formula & space group & system & functional & remark & highest optical phonon frequency at Γ [cm⁻¹] & experiment \\
\hline
Ag2PbAsI & P3m1 & - & rev-vdW-DF2 & without LO-TO splitting & 186 & - \\
rhombohedral LuGa₂AlS₆ & R3 & - & PET-MAD-S 1.6 (machine-learned potential) & without LO-TO splitting & 367 & - \\
tetragonal BaCdBiF & P4/nmm & ε = +2% along [001], all other strain components zero & PET-MAD-S 1.6 (machine-learned potential) & without LO-TO splitting & 212 & - \\
trigonal GeSi₃ & P3m1 & +2.4% biaxial (0001) strain at constant perpendicular cell length & Tersoff (force field) & without LO-TO splitting & 488 & Si0.75Ge0.25 (diamond-type random alloy, Fd-3m): highest zone-centre phonon = 502 cm⁻¹ (film, 300 K, Raman scattering) \\
trigonal Ti₃Mo₃C₂N₄ & P3̄m1 & - & DFT-PBEsol & without LO-TO splitting & 659 & - \\
γ-GaSe & R3m & (0001)-plane biaxial strain: -1.2% & DFT (LDA) & without LO-TO splitting & 321 & unstrained GaSe (γ, R3m): highest zone-centre phonon = 307.4 cm⁻¹ (single crystal, 298 K, A1 mode, Raman scattering) \\
cubic KTaO₃ & - & ε = -4.5% along [111], all other strain components zero & DFT-PBE & without LO-TO splitting & 580 & unstrained KTaO3 (Pm-3m): highest zone-centre phonon = 546 cm⁻¹ (single crystal, 300 K, hyper-Raman scattering) \\
tetragonal MgZnO₂ & I4̄2d & (100)-plane biaxial strain: -0.5% & DFT-PBEsol & without LO-TO splitting & 548 & - \\
Mg3CdN2I2 & Cmm2 & - & DFT-PBEsol & without LO-TO splitting & 571 & - \\
orthorhombic Na₄AlVO₆ & F222 & - & SevenNet-l3i5 (machine-learned potential) & without LO-TO splitting & 650 & - \\
Cd3Se2Te & P3m1 & +1% biaxial strain in the (0001) plane & DFT-PBEsol & without LO-TO splitting & 186 & - \\
rhombohedral ScSbI₆ & R3 & - & PET-MAD-S 1.6+D3(BJ) (machine-learned potential) & without LO-TO splitting & 209 & - \\
cubic WO₃ & - & [001] axis strained uniaxially by +1% & MACE-MPA-0 (machine-learned potential) & without LO-TO splitting & 573 & - \\
β-tin Si & I41/amd & +2.4% uniaxial strain along [110] & DFT-r2SCAN & without LO-TO splitting & 304 & unstrained Si (diamond cubic, Fd-3m): highest zone-centre phonon = 520 cm⁻¹ (single crystal, micro-Raman) \\
tetragonal Pb₂FeTaO₆ & P4/mmm & - & PET-OMat-S (machine-learned potential) & not the ground state; without LO-TO splitting & 703 & - \\
GeS & - & atomically thin sheet & DFT (LDA) & without LO-TO splitting & 330 & - \\
orthorhombic GaAl₃As₄ & Amm2 & (100)-plane biaxial strain: +1.2% & GFN1-xTB (tight binding) & without LO-TO splitting & 337 & - \\
hexagonal YZn₃C₂ & P6/mmm & - & PET-OMat-S (machine-learned potential) & without LO-TO splitting & 341 & - \\
tetragonal GeO₂ & - & (001)-plane biaxial strain: -1% & DFT-PBE & without LO-TO splitting & 803 & unstrained GeO2 (rutile-type, P42/mnm): highest zone-centre phonon = 873 cm⁻¹ (300 K, micro-Raman spectroscopy) \\
trigonal InGa₃SeS₃ & P3m1 & (0001)-plane biaxial strain: -0.8% & PBE+D3(BJ) & without LO-TO splitting & 343 & - \\
monoclinic TiSiO₄ & P2 & [001] axis strained uniaxially by -1.5% & rigid-ion Morse (force field) & without LO-TO splitting & 1027 & - \\
Ta5V5N12 & P321 & - & MACE-MPA-0 (machine-learned potential) & without LO-TO splitting & 609 & - \\
trigonal Ga₂AlAs₂Sb & P3m1 & - & DFT-r2SCAN & without LO-TO splitting & 335 & - \\
cubic TiAl₁₂ & Im3̄ & - & SevenNet-0 (machine-learned potential) & without LO-TO splitting & 273 & - \\